Au3InSb2 (Cmcm), +2% uniaxial strain along [100] / CHGNet 0.3.0 (machine-learned potential) / V/N: 23.9 Å³/atom
AgSn2InTe4 (P2/m), -1.5% biaxial strain in the (100) plane / r2SCAN / V/N: 29.1 Å³/atom
MnFe3PtNi3 (Imm2), +1% biaxial strain in the (001) plane / PET-OMat-S (machine-learned potential) / V/N: 12.1 Å³/atom
BaAg2ZnSb (Imm2) / r²SCAN+SOC / V/N: 25.1 Å³/atom
Ge7Si (P-4m2), -0.8% biaxial strain in the (001) plane / GFN1-xTB (tight binding) / V/N: 23.9 Å³/atom
famatinite Cu3SbS4, -0.8% uniaxial strain along [110] / PET-MAD-S 1.6 (machine-learned potential) / V/N: 19.3 Å³/atom; vs measured: unstrained Cu3SbS4 (I-42m): volume 19.49 Å³/atom (diffraction)
TaMoN (P4/nmm), +1% uniaxial strain along [001] / PBEsol / V/N: 12.2 Å³/atom; vs measured: unstrained TaMoN (P4/nmm): volume 12.34 Å³/atom (diffraction)
Mn3ZnC2 (P6_3/mmc), spins alternating (11-20) planes / r2SCAN / V/N: 10.6 Å³/atom
Sn2GePb (P-6m2), +0.8% biaxial strain in the (10-10) plane / SevenNet-0 (machine-learned potential) / V/N: 35.4 Å³/atom
SrCa2MoN4 (Pmn2_1), at 4 GPa / r2SCAN / V/N: 14.8 Å³/atom
Ag3CuSe2 (R32), -1% biaxial strain in the (11-20) plane / BEEF-vdW / V/N: 22.5 Å³/atom
Pd4Co5 (I4/mmm) / PBEsol / V/N: 12.4 Å³/atom
YPt5 (Cm) / PBEsol / V/N: 17.0 Å³/atom
C2H2N2O (Pnma), at 2 GPa / HSE06+D3 / V/N: 10.1 Å³/atom
PbGe3O8 (C2/m) / r2SCAN / V/N: 10.4 Å³/atom
Y2Ni3ZnGe4 (P-4m2), at 12 GPa / MACE-MPA-0 (machine-learned potential) / V/N: 15.3 Å³/atom
CrRhAu (P4/nmm) / PBEsol (remark: not the ground state; doubtful) / V/N: 14.0 Å³/atom
Rb2MoF6 (P-3m1) / PBEsol / V/N: 16.4 Å³/atom
Co4AgAl5 (P4/mmm) / r2SCAN / V/N: 12.3 Å³/atom
ordered Sn0.5Si6.5Pb (P-42m), -2.4% biaxial strain in the (001) plane / SG4 / V/N: 21.9 Å³/atom
TaNb10 (C2/m) / PET-OMat-S (machine-learned potential) / V/N: 18.3 Å³/atom
HfTa4C3N (Cm), +1% uniaxial strain along [100] / PET-OMAD-S (machine-learned potential) / V/N: 12.1 Å³/atom
SnMoSe4 (Cm), at 2 GPa / r²SCAN+rVV10 / V/N: 22.3 Å³/atom
NbCoGe (Pnma) / SevenNet-l3i5 (machine-learned potential) / V/N: 14.3 Å³/atom